Calculated properties

| Formula | Space group | Case | Method | Result | experimental value |
|---|---|---|---|---|---|
| Cu4ScTiZr6 | No. 107 | +2.4% equibiaxial strain in (001) | PBEsol | D(E) averaged from about 0.4 eV below to about 0.4 eV above EF 0.795 states/eV per atom; strain-induced change in total energy 8.483 meV/atom; avg. in-plane stress (+ = tension) 3.065 GPa | - |
| NbRuIrCu | Pmmm | - | HSE06 | theoretical bandgap energy 0.0 eV | - |
| Al4As3GaNP | No. 8 | - | GFN1-xTB (tight binding) | lowest zone-center optical phonon frequency (negative if imaginary) 53.72 cm⁻¹ | - |
| NiRhY | No. 187 | - | r²SCAN | C33 135.7 GPa; C44 40.81 GPa; ν_VRH 0.341; polycrystalline P-wave velocity 4.870 km s⁻¹; isotropic aggregate VS 2.395 km s⁻¹; elastic-constant Debye temperature TD 304.5 K | - |
| In2N4ScY | No. 25 | - | evGW0@r2SCAN | theoretical direct gap Eg,dir 2.447 eV | - |
| ordered In0.5Ga0.5N | No. 160 | +1% equibiaxial strain in (0001) | r²SCAN | average volume per atom 14 Å³/atom | - |
| CuFr5O2Po | No. 123 | +0.5% [110] uniaxial strain | r²SCAN | cell parameter a 6.155 Å; cell parameter along the c axis 9.731 Å; volumetric mass density 6.395 g/cm^3; mean nearest-neighbour (NN) spacing 2.772 Å; shortest O–neighbor distance in the first coordination shell 1.791 Å; longest center-to-vertex distance in the O coordination polyhedron 1.791 Å | - |
| CoFeMnSn | No. 47 | lattice parameters set to MnCoRuSn values | optB88-vdW | magnetization M 1.0 Bohr magnetons per atom | unstrained CoFeMnSn (F-43m): saturation moment per atom = 1.025 μB (5 K, SQUID-VSM magnetometry) |